Computed values

| Compound | Symmetry | Case | Functional | Volume [Å³ per atom] | observed |
|---|---|---|---|---|---|
| zinc selenide | - | -2.4% strain applied along the [110] axis | MACE-MPA-0 (machine-learned potential) | 23 | unstrained ZnSe (F-43m): volume = 22.76 Å³/atom (diffraction) |
| NbTi3Si4 | Pmmm | (001) plane strained biaxially by -2.4% | PBEsol | 14 | - |
| ZnPbPAs | P3m1 | - | PBE+D3 | 25 | - |
| Y4As2Te3 | P-6m2 | - | MACE-MPA-0+D3(BJ) (machine-learned potential) | 30 | - |